RhZnF₆ (R3̄, no. 148), +2.4% biaxial strain parallel to (0001), zero out-of-plane strain
functional: r2SCAN+rVV10
total magnetic moment per atom: 0.1 μB/atom

NbZnCu4 (F-43m)
functional: r2SCAN+SOC
DOS within ~0.2 eV of EF: 0.775 states/eV per atom

Al₂GaIn₂P₅ (I4̄m2, no. 119)
functional: DFT-HSE06
calculated smallest direct gap: 2.263 eV

Pt₂W (I4/mmm, no. 139), cell parameters taken from TaPt₂
functional: DFT-HSE06
calculated bandgap energy: 0.0 eV

Na₂S₅ (C2/m, no. 12)
functional: DFT-r2SCAN
calculated bandgap energy: 1.4 eV

V2Nb2MoWP6 (R3)
functional: DFT-PBEsol
polycrystalline shear wave velocity: 4.251 km s⁻¹
θD^el: 578.6 K

TiSc₄Mg₃ (P4/mmm, no. 123)
functional: PET-OMat-S (machine-learned potential)
C44: 45.63 GPa
Poisson's ratio from the Hill-averaged bulk and shear moduli: 0.273
longitudinal sound velocity vl (polycrystalline): 5.587 km s⁻¹
polycrystalline shear wave velocity: 3.124 km s⁻¹
θD^el: 365.0 K

CsCl-type SrTe (Pm3̄m, no. 221)
functional: evGW@r2SCAN
calculated bandgap energy: 1.7 eV
experiment: SrTe (Fm-3m): smallest direct gap = 3.6 eV (optical spectroscopy)

AuSr₂P (R3m, no. 160), cell parameters taken from Ba₂AuP
functional: evGW0@r2SCAN
calculated bandgap energy: 1.5 eV

CuZn3Te4 (P-43m)
functional: DFT-r2SCAN
B0: 52 GPa

NiCo₂Ti (P4/mmm, no. 123)
functional: EAM (force field)
lowest zone-centre optic mode frequency (negative when imaginary): 166.2 cm^-1

Y₃CdN (Pmmm, no. 47)
functional: HSE12s
remark: without LO-TO splitting
highest-frequency Γ mode without LO–TO splitting: 391 cm^-1